DFT results

Crystal; Symmetry; System; Functional; Remark; Result; observed
Hf4Mo; Fmmm; -; mBEEF; doubtful: it includes the strain energy of another functional's geometry; formation enthalpy 0.11 eV per atom; -
orthorhombic Cu2SnTe3; Imm2, No. 44; under biaxial strain of +1.5% in the (010) plane; HISS; doubtful; calculated lowest direct band-gap energy E_dir 0.568 eV; -
orthorhombic FePd3B4; Pmm2, No. 25; up-up-down magnetic order; MS-B86bl; -; largest local magnetic moment (spin contribution) 1.814 μ_B; -
cubic BaPdZn3; Pm-3m, No. 221; pressure: 6 GPa; MACE-MPA-0 (machine-learned potential); -; atomic volume 22.3 Å^3/atom; -
tetragonal MnCo2PtNi4; P4/mmm, No. 123; -; HSE06 hybrid DFT; -; "N(E) within ~0.2 eV of EF 0.375 states/eV per atom; spin polarization near EF -47.94 %; largest local magnetic moment (spin contribution) 3.784 μ_B"; -
orthorhombic Cu2CdGeS4; Pmn21, No. 31; pressure: 12 GPa; HSE06 hybrid DFT; -; calculated energy band gap 2.25 eV; Cu2CdGeS4 (orthorhombic wurtzite-like, Pmn21) at ambient pressure: band gap = 2.05 eV (quoted from earlier experiment)
rhombohedral ordered K0.5Na0.5SrCl3; R3, No. 146; under uniaxial strain of +0.75% in the [11-20] direction; HSEsol; -; calculated energy band gap 6.51 eV; -
trigonal Ni2Pd4Au3In3; P3m1, No. 156; lattice fixed to that of Ni2Pd4Cu3In3; rSCAN; -; N(E) within ~0.4 eV of EF 0.468 states/eV per atom; -
CrB-type VB; -; under uniaxial strain of -4.5% in the [010] direction; r2SCAN meta-GGA; -; "N(E) within ~0.2 eV of EF 0.272 states/eV per atom; average vF 3.797 10⁵ m/s; elastic strain energy 41.19 meV/atom; uniaxial stress (tension positive) -33.71 GPa"; -
tetragonal Fe5Pt4Ni4; I4/m, No. 87; pressure: 4 GPa; DFT (PBEsol); -; "N(E) within ~0.4 eV of EF 1.089 states/eV per atom; spin polarization near EF -38.81 %; largest local magnetic moment (spin contribution) 2.716 μ_B"; -
tetragonal ordered Hf0.75Ti0.25O2; P-4m2, No. 115; -; DFT (PBEsol); -; formation enthalpy -3.36 eV per atom; -
tetragonal MnFe5Pd2; I4/mmm, No. 139; -; DFT (PBEsol); -; "N(E) within ~0.2 eV of EF 1.075 states/eV per atom; spin polarization near EF -50.03 %; largest local magnetic moment (spin contribution) 3.212 μ_B; MCA energy (positive for easy-axis anisotropy) -0.066 meV/atom; volumetric magnetocrystalline anisotropy Kmc (positive for easy axis, negative for easy plane) -0.844 MJ/m³; orbital moment m_orb of the most strongly magnetic element 0.011 μ_B"; -
orthorhombic La3Rh2InGa2; Amm2, No. 38; -; BEEF-vdW; -; atomic volume 24.9 Å^3/atom; -
BaAg2GeSSe3; Cm; -; r2SCAN meta-GGA; -; formation enthalpy -0.87 eV per atom; -
tetragonal Zn4Cu3; I4/mmm, No. 139; under uniaxial strain of -1.5% in the [110] direction; DFT (PBEsol); -; "N(E) within ~0.2 eV of EF 0.227 states/eV per atom; elastic strain energy 1.027 meV/atom; uniaxial stress (tension positive) -1.394 GPa"; -
monoclinic Pb4CdSnS6; P2/m, No. 10; -; HSE12s; -; atomic volume 25.1 Å^3/atom; -